Computed values

| formula | space group | system | functional | remark | result | expt. |
|---|---|---|---|---|---|---|
| Ti2CSn MAX phase | P63/mmc | +0.8% biaxial strain in the (0001) plane | PET-MAD-S 1.6 (machine-learned potential) | - | elastic strain energy 1.545 meV per atom; average in-plane stress (σxx + σyy)/2 (tensile > 0) 2.045 GPa | - |
| RuIrGeSi | P4mm | +1% biaxial strain in the (001) plane, other dimensions held | DFT-r2SCAN | - | DOS within ~0.2 eV of EF 0.459 states/eV per atom; ⟨vF⟩ 5.061 10⁵ m/s; elastic strain energy 4.742 meV per atom; average in-plane stress (σxx + σyy)/2 (tensile > 0) 5.191 GPa | - |
| CsNaCl2 | Cmcm | - | DFT-PBE | - | volume per atom 32.4 Å3/atom | - |
| orthorhombic Zn₂MgO₃ | Cmc2₁ | biaxial ε∥ = +3%, (001) plane | DFT-PBE | - | volume per atom 12.7 Å3/atom | - |
| tetragonal ordered CsPbCl₁.₅Br₁.₅ | P-4m2 | biaxial ε∥ = +2%, (001) plane | DFT-PBE | - | volume per atom 41.9 Å3/atom | - |
| cubic MnKCsF₆ | F-43m | - | PBE0 | - | calculated VBM–CBM gap 6.24 eV | - |
| TaZr2N3 | I4/mmm | - | PET-OMat-S (machine-learned potential) | without LO-TO splitting | ω_max(Γ) 531 cm^-1 | - |
| trigonal PbSi₃C₃Sn | P3m1 | under uniaxial strain of +1.5% in the [11-20] direction | rev-vdW-DF2 | doubtful: the cells may differ in a second way, such as a distortion that only some of them made, so their differences needn't come from the stated change | DOS within ~0.4 eV of EF 0.206 states/eV per atom; elastic strain energy 1.310 meV per atom | - |
| trigonal Al₂Ti₄CN | P-3m1 | -3.6% biaxial strain parallel to (10-10), zero out-of-plane strain | DFT-PBEsol | doubtful | elastic strain energy 45.56 meV per atom | - |
| InScO3 | R-3 | - | MACE-MPA-0 (machine-learned potential) | - | elastic stiffness coefficient c44 70.23 GPa; ν_VRH 0.310; longitudinal sound velocity vl (polycrystalline) 6.843 km s⁻¹; transverse wave speed cT in a polycrystalline solid 3.591 km s⁻¹; Debye characteristic temperature from elastic data 513.4 K | - |
| monoclinic ordered W₀.₇₅Mo₀.₂₅Te₂ | Pm | - | PBE+D3(BJ) | - | min. W–1NN distance 2.713 angstrom; maximum distance from W to its first-shell neighbors 2.851 angstrom | - |
| hexagonal ordered Na₀.₅Li₀.₅BaSb | P-62m | - | DFT-PBEsol | - | CBM effective mass 0.27 m₀ | - |
| monoclinic Ga₂In₄P₃As₃ | Cm | biaxial ε∥ = -0.5%, (001) plane | DFT-PBEsol | doubtful: the gap is so narrow that the bands may be inverted | CBM effective mass 0.02 m₀ | - |
| VSeTe | - | 2D sheet, uniaxial strain of +3% parallel to the shortest primitive vector | DFT-PBEsol | - | calculated VBM–CBM gap 0.19 eV | - |
| trigonal Ga₂ScLuO₆ | P-3m1 | - | DFT-PBEsol | - | formation energy -2.85 eV/atom | - |
| monoclinic Ti₂WHf₃N₆ | C2/m | - | DFT-r2SCAN | - | volume per atom 10.7 Å3/atom | - |
| Ge2ZrTiO6 | Fm-3m | - | LAK | - | CBM effective mass 0.31 m₀ | - |
| rhombohedral ordered Na₀.₅Li₀.₅TaO₃ | R32 | - | MACE-MPA-0 (machine-learned potential) | without LO-TO splitting | ω_max(Γ) 919 cm^-1 | - |
| Pb2TeS | R-3m | - | PBE0 | - | calculated lowest direct band-gap energy E_dir 1.655 eV | - |
| LaFe3Si2 | P6/mmm | +1.2% biaxial strain in the (0001) plane | DFT-PBE | doubtful | elastic strain energy 2.791 meV per atom | - |
| monoclinic ordered Ge₀.₅Si₀.₅O₂ | P2₁ | - | DFT-PBE | - | calculated VBM–CBM gap 4.01 eV | - |
| HfScAuGa | F-43m | - | PET-OMat-S (machine-learned potential) | - | volume per atom 19.4 Å3/atom | - |
| orthorhombic silica (SiO₂) | Fddd | - | DFT-r2SCAN | - | calculated VBM–CBM gap 6.31 eV | SiO2 (phase not stated): band gap 9.0 eV (indirect) |
| tetragonal Bi₃Eu | P4/mmm | lattice parameters set to EuSn₃ values | DFT (LDA) | - | magnetic moment per atom 0.00 μB per atom | - |
| cubic Ni₃Nb | Pm-3m | at a pressure of 7.5 GPa | DFT-r2SCAN | - | magnetic moment per atom 0.23 μB per atom | - |
| hexagonal Pb₃V₁₀Si₃ | P-62m | - | MS2 | doubtful: it includes the strain energy of another functional's geometry | formation energy 0.05 eV/atom | - |
| ErS | Fm-3m | - | MACE-MPA-0 (machine-learned potential) | not the ground state | volume per atom 20.4 Å3/atom | volume 20.15 Å³/atom (diffraction) |
| cubic cobalt (Co) | Fm-3m | biaxial ε∥ = -2.4%, (001) plane | DFT-PBE | - | magnetic moment per atom 1.66 μB per atom | unstrained Co (fcc, Fm-3m): saturation moment per atom 1.7 μB (approximate value) |
| rhombohedral Ti₂NiMnO₆ | R3 | - | DFT-PBEsol | - | formation energy -2.32 eV/atom | - |
| hexagonal ordered Zn₀.₅Hg₀.₅Se | P-6m2 | - | PBE+D3(BJ) | - | mass density 6.665 g/cm^3; mean nearest-neighbor separation 2.469 angstrom; lattice parameter a 4.131 angstrom; c 14.29 angstrom; average distance from the Zn site to its 3 nearest neighbors 2.465 angstrom | - |
| ScGe2SbS5 | P3m1 | - | rev-vdW-DF2 | - | volume per atom 21.4 Å3/atom | - |
| monoclinic ordered Ga₀.₅Al₀.₅Sb | Cm | - | DFT (LDA) | - | min. Ga–1NN distance 2.618 angstrom; maximum distance from Ga to its first-shell neighbors 2.636 angstrom | - |